Simulation summary

Measurements on CaSnN2 (R-3m) find a band gap of 2.3 eV (UV-vis diffuse reflectance). According to HSE06 hybrid DFT, rhombohedral CaSnN2 (R-3m, No. 166) has a theoretical bandgap energy of 2.75 eV. As measured, bulk PdPS (Pbcn) has a band gap of 1.4 eV (single crystal, 300 to 450 K, thermal gap, twice the activation energy, resistivity vs temperature). At the HSE06+D3 level, an atomically thin sheet of orthorhombic PdPS (Pbcn, No. 60) (1L nanosheet) shows a theoretical bandgap energy of 2.27 eV. According to HSE06 hybrid DFT, BaAgCuSeS (C2/m) has a theoretical bandgap energy of 2.06 eV. At the PBEsol+DMFT level, the tetragonal FeAu4(101) surface (I4/mmm, No. 139) (8.4 Å thin film) shows a theoretical bandgap energy of 0.00 eV. According to HSE06 hybrid DFT, a (101) film of Ta5Nb2 (about 10 Å thick ({710} on the underlying cubic axes), with V for the outermost Ta) has a theoretical bandgap energy of 0.00 eV. At the HSE06 hybrid DFT level, the monoclinic Hf2Ta3(001) surface (C2/m, No. 12) (8.7 Å thin film) shows a theoretical bandgap energy of 0.00 eV. According to r2SCAN meta-GGA, the cubic MgCu2In(110) surface (Fm-3m, No. 225) (4.4 Å thin film) has a theoretical bandgap energy of 0.00 eV. According to HISS, cubic Rh2NiGe (Fm-3m, No. 225) has a theoretical bandgap energy of 0.00 eV. At the BLYP level, monoclinic Pd6SnAs (C2/m, No. 12) shows a theoretical bandgap energy of 0.00 eV. At the HSE06 hybrid DFT level, the trigonal CaSn2Te3(11-20) surface (P-3m1, No. 164) (8.9 Å thin film) shows a theoretical bandgap energy of 1.61 eV. At the r2SCAN meta-GGA level, the orthorhombic KAs(001) surface (P2_12_12_1, No. 19) (5.8 Å thin film) shows a theoretical bandgap energy of 1.21 eV. At the vdW-DF level, the (110) surface of MgLaCuZn (F-43m) (7.3 Å film) shows a theoretical bandgap energy of 0.00 eV. According to r²SCAN+SOC, the tetragonal RhPt2Al3(110) surface (P4/mmm, No. 123) (4.1 Å thin film) has a theoretical bandgap energy of 0.00 eV. According to HSEsol, a (10-10) slab of La6GaSn2 (film thickness ~7 Å, plane indexed on the ordered lattice) has a theoretical bandgap energy of 0.00 eV. At the r2SCAN meta-GGA level, tetragonal MnRu5Ga4 (P4/mmm, No. 123) shows a theoretical bandgap energy of 0.00 eV. At the HSE06 hybrid DFT level, the tetragonal NiCuZnAl(110) surface (P4mm, No. 99) (8.2 Å thin film) shows a theoretical bandgap energy of 0.00 eV.